Compound, Symmetry, measured, Method, Calculated band gap [eV]
α-SrCN2, Pnma, -, an optimally tuned hybrid with spin-orbit coupling, 6.30
NaAgCu2O4, P-1, -, r2SCAN+U, 0.00
GaGeSe, P-3m1, -, HSE06 with spin-orbit coupling, 0.97
CaAl2O4, P63mc, -, an optimally tuned hybrid, 5.63
PdO2, Pnma, -, HSE06, 1.96
Li2TiWO6, R3, -, r2SCANh, 5.00
delta′-Ti2N, -, -, r2SCAN, 0.00
Ge(SeO3)2, P-3, "Ge(SeO3)2 (P21/c): band gap = 5.27 eV (powder, optical diffuse reflectance)", DD-RSH-CAM with spin-orbit coupling, 5.94
cubic NiAs2, -, "NiAs2 (β, rammelsbergite, marcasite type, Pnnm): band gap = 0.05 eV (ceramic, thermal gap, approximate, from data at 400-500 K, resistivity vs temperature)", HSE06, 0.00
Cs6GaSb3, P21/m, -, HSE06+D3, 1.42
Ga3W2Se7, P-6, -, HSE06+D3, 1.73
SnGe5O12, P-31m, -, r2SCAN, 2.18
ZnMnSe2, I-42d, -, HSE06, 2.85
PtSnO4, P2/m, -, r2SCAN, 1.51
Zr2TiGeO8, I-4, -, DD-r2SCANH with spin-orbit coupling, 5.50
NaLiCuAsS4, I-4, -, r2SCAN+rVV10, 1.56